Computed values

Formula, Space group, System, Functional, Remark, Result, expt.
C2 Cr1 Mo3 N2, P3m1, -, GGA-PBEsol, -, computed energy gap 0.0 eV, -
SrPbGe2O6, Fm-3m, +1.5% uniaxial strain along [111], r²SCAN, -, "ΔE vs. the undeformed cell 2.810 meV per atom; uniaxial stress (+ tensile, − compressive) 5.351 GPa", -
Cd3 Hg2 S1 Se4, R3m, -, MACE-MPA-0 (machine-learned potential), -, heat of formation -0.5 eV/atom, -
Sc6Bi2SbTe3, C2/m, -4.5% biaxial strain in the (001) plane, PET-MAD-S 1.6 (machine-learned potential), -, atomic volume 25 Å³ per atom, -
Pd3 Y2 Zn1, P4/mmm, -, DFT-LDA, -, heat of formation -0.7 eV/atom, -
Al1 As1 In1 P1, P3m1, -, GW (G0W0 from HSE06), -, computed energy gap 1.9 eV, -
N1 P1 V3, I4/mcm, -, mBEEF, -, density of states within about 0.2 eV of the Fermi energy 0.837 states/eV per atom, -
Mg2Hg2ZnSe5, Imm2, -, GGA-PBEsol, -, atomic volume 26 Å³ per atom, -
As1 Au1 Cu1 K4 P1, Cm, at 1 GPa, r²SCAN, -, reciprocal of the direction-averaged inverse hole effective mass 1.930 m0, -
C1 O2, Pbcn, at 2 GPa, HISS, -, computed energy gap 9.5 eV, -
Cu2 Mo5 Ru1, P-6m2, -, PET-OMat-S (machine-learned potential), -, atomic volume 15 Å³ per atom, -
Ag1 Rh5, Cmmm, -, SevenNet-0 (machine-learned potential), -, VRH shear modulus G 55.67 GPa; Young's modulus (Voigt–Reuss–Hill average) 154.7 GPa; Hill-averaged Poisson ratio 0.390; polycrystalline longitudinal sound velocity 5.119 km/s; S-wave velocity of the polycrystalline material 2.176 km/s; Debye temperature (elastic) 299.3 K, -
LaGdO3, P2/c, -, SevenNet-0 (machine-learned potential), -, atomic volume 16 Å³ per atom, -
B1 Pd3 Sr1, Imma, -, GAM, -, density of states within about 0.2 eV of the Fermi energy 0.315 states/eV per atom, -
S1 Se1 Sn1 Zn1, P6_3mc, -, r2SCAN+rVV10, -, atomic volume 26 Å³ per atom, -
GeHfO3, Pm-3m, -, mBJ, -, onset of the high-absorption region (α ≥ 10/μm) 3.301 eV; R at 589 nm 20.66 %; n at 589 nm 2.667; k at 589 nm 0.000; n at 193 nm 1.506; k at 193 nm 1.442, -
O2 Sr1, Pnma, +0.5% biaxial strain in the (010) plane, GGA-PBEsol, -, atomic volume 17 Å³ per atom, unstrained O2 Sr1 (I4/mmm): volume 13.76 Å³/atom (diffraction)
NiIr7, I4/mmm, -, GGA-PBEsol, -, atomic volume 14 Å³ per atom, -
FeSi-type RuSi, P2_13, +1.5% biaxial strain in the (111) plane, HSE, -, computed Eg (direct) 0.858 eV, unstrained RuSi (P213): band gap 0.31 eV (activated resistivity)
In1 Se1, C2/m, +2% uniaxial strain along [100], HSE06+D3, -, computed energy gap 1.8 eV, "unstrained In1 Se1 (phase not stated): band gap 1.2 eV (direct, bulk)"
orthorhombic WSnO4, -, +2.4% shear strain between [010] and [001], GGA-PBEsol, -, me* 1.64 m0, -
S2 Se1 Te3 Zn6, P1, at 2 GPa, r2SCANh, -, computed Eg (direct) 2.357 eV, -
C1 Mn1 N2, R-3m, -, vdW-DF-C09, -, total magnetic moment per atom 0.0 μB/atom, -
Ge1 Mg1 O3, R32, -, LMBJ, doubtful, reciprocal of the direction-averaged inverse hole effective mass 3.517 m0, -